DFT results

[AM05] Ti2Pt2SiGe [P-4m2] (remark: doubtful): mean electron effective mass = 0.54 m_e
[DFT-PBEsol] B3 BeSe: Poisson's ratio (Hill average) = 0.224, longitudinal speed of sound in a polycrystal = 5.916 km/s, transverse speed of sound in a polycrystal = 3.527 km/s, elastic Debye temperature = 452.6 K
[MACE-MPA-0+D3(BJ) (machine-learned potential)] monoclinic In₇GaTe₄Se₄ [Pm]: volume = 32.0 Å³/atom
[rev-vdW-DF2] monoclinic SnGeSSe [P2₁/m], (001) plane strained biaxially by -1.5%: volume = 23.5 Å³/atom
[SevenNet-l3i5 (machine-learned potential)] β-Ag₂Te [P2₁/c], (001) plane strained biaxially by +1.5%: energy relative to the unstrained cell = 1.922 meV/atom, mean in-plane stress, positive in tension = 0.844 GPa
[DFT-r2SCAN] orthorhombic MnNiSnO₄ [Imma]: largest spin moment on one atom = 4.450 μB
[HSE06@PBE] rhombohedral BiGaO₃ [R3c]: computed band gap = 4.30 eV
[WC] NiAs-type CrTe, uniaxially strained by +1% along [11-20]: net magnetic moment = 1.97 μB/atom; vs experiment: unstrained CrTe (NiAs-type hexagonal, P63/mmc): saturation moment per atom 1.15 μB (2 K, vibrating sample magnetometry)
[CHGNet 0.3.0 (machine-learned potential)] dhcp La [P63/mmc]: lowest optical phonon at the zone centre (negative if imaginary) = 12.17 cm⁻¹
[DFT-PBE] monoclinic HfZrTi₂Si₄ [Pm]: density of states within about 0.2 eV of the Fermi level = 0.296 states/eV per atom
[vdW-DF2] CuAu-I ordered InGaAs2 [P-4m2] (remark: without LO-TO splitting): highest zone-center phonon frequency = 205 cm-1
[DFT-PBE] TiTaMo6 [P4/mmm]: lattice constant a = 4.493 Å, lattice constant c = 6.356 Å, density = 10.41 g/cm³, mean distance to the nearest neighbour = 2.749 Å, shortest distance from Ta to its first shell of neighbours = 2.758 Å, longest distance from Ta to its first shell of neighbours = 2.758 Å
[DFT-PBEsol] orthorhombic CsCNS [Pnma], +1.2% [010]/[001] shear strain: computed band gap = 4.18 eV
[optB88-vdW] CdPbSe2 [P3m1] (remark: doubtful: it includes the strain energy of another functional's geometry): formation energy = -0.44 eV/atom
[rev-vdW-DF2] Mo4S5SeTe2 [Cm], +1.5% biaxial strain in the (100) plane: computed smallest direct gap = 0.562 eV
[PET-OMat-S (machine-learned potential)] cubic Ca₂HgSb [Fm-3m], (111) plane strained biaxially by +1%: energy relative to the unstrained cell = 1.050 meV/atom, mean in-plane stress, positive in tension = 0.590 GPa
[DFT-PBE] tetragonal Li₂TaNbO₆ [P4/mmm]: formation energy = -2.52 eV/atom
[DFT-r2SCAN] cubic CuGaAl [F-43m]: volume = 15.7 Å³/atom
[DFT-r2SCAN] monoclinic In₃Ga₂Al₃P₈ [Cm]: computed band gap = 1.71 eV
[DFT-PBEsol] monoclinic La₂TaAsO₈ [Cm], (001) plane strained biaxially by -3%: volume = 12.4 Å³/atom
[PBE+U] Sr2Mn2CuO5 [C2/m]: formation energy = -2.23 eV/atom
[optB88-vdW] trigonal Zr₂S₂TeSe [P3m1]: formation energy = -1.52 eV/atom
[DFT-r2SCAN] InGaPSb [P2221] (remark: doubtful: the gap is so narrow that the bands may be crossed or inverted): computed smallest direct gap = 0.132 eV
[DFT-PBE] monoclinic ordered Ta₀.₅Nb₀.₅Mo [P2/m]: density of states within about 0.2 eV of the Fermi level = 0.646 states/eV per atom, mean Fermi velocity = 6.161 10⁵ m/s